Calculated properties

When B2NP [P3m1] is calculated with revPBE, the formation energy from the elements is -0.2 eV per atom. We ran WC on Al3Cu2 [P-3m1, #164] (biaxially strained by -2% in the (0001) plane) and found that its density of electronic states g(E) within roughly 0.2 eV on either side of the Fermi level is 0.237 states/eV per atom. We ran PBEsol on In2Ni3S2 [R-3m, #166] and found that its phonon resistivity ρ_ph perpendicular to c at room temperature is 27.32 μΩ cm, its phonon-limited resistivity along the c axis at room temperature is 51.20 μΩ cm, its electron-phonon coupling parameter is 0.262 and its electron mean free path λ (300 K) is 6.851 nm. We ran SevenNet-0 (machine-learned potential) on AgAlCu [F-43m, #216] and found that its lowest zone-center optical phonon frequency (negative if imaginary) is 157.2 1/cm. We ran PBE on AuCu3-type In3Y [Pm-3m, #221] (biaxially strained by -1.5% in the (001) plane) and found that its V/N is 24 Å³ per atom. In the lab, unstrained In3Y (Pm-3m) shows a volume of 24.33 Å³/atom (diffraction). When IrRh2Ta [P4/mmm, #123] is calculated with PET-OMAD-S (machine-learned potential), the bulk elastic modulus is 281 GPa. When cubic lanthanum dihydride (biaxially strained by -1% in the (001) plane) is calculated with r²SCAN, the V/N is 15 Å³ per atom. In the lab, unstrained LaH2 (Fm-3m) shows a volume of 15.00 Å³/atom (diffraction). We ran r²SCAN on Ag2Na [Fd-3m, #227] (biaxially strained by +1% in the (001) plane) and found that its ρλ figure of merit for c-axis transport is 13.68 10⁻¹⁶ Ω m². We ran GW (G₀W₀@PBE) on rock-salt calcium sulphide [Fm-3m, #225] (biaxially strained by +1.5% in the (001) plane) and found that its calculated VBM–CBM gap is 4.1 eV. When unstrained CaS (Fm-3m) is measured, the band gap is 4.43 eV. We ran MS2 on AuIn2 [Fm-3m, #225] and found that its density of electronic states g(E) within roughly 0.2 eV on either side of the Fermi level is 0.327 states/eV per atom and its mean carrier speed at the Fermi energy is 11.97 10⁵ m/s. We ran PBEsol on half-Heusler HfNiSi and found that its lowest zone-center optical phonon frequency (negative if imaginary) is 245.6 1/cm and its birefringence n_∥ − n_⊥ relative to the optic axis is 0.000. When AuCu3-type In3Sc [Pm-3m, #221] is calculated with PBEsol, the density of electronic states g(E) within roughly 0.2 eV on either side of the Fermi level is 0.491 states/eV per atom, the Hill shear modulus is 27.05 GPa, the Young's modulus E in the Hill approximation is 71.39 GPa, the single-crystal elastic constant C11 is 103.2 GPa, the single-crystal elastic constant C12 is 47.27 GPa and the single-crystal elastic constant C44 is 26.47 GPa.